When c-BN (+2.4% uniaxial strain along [001]) is calculated with PET-OMAD-S (machine-learned potential), the volume per atom is 5.9 A^3/atom. Experiment gives unstrained BN (F-43m) a volume of 5.91 Å³/atom (diffraction).
When Ga7As4Sb3 (R3m) (at 2 GPa) is calculated with MACE-MPA-0 (machine-learned potential), the volume per atom is 25.4 A^3/atom.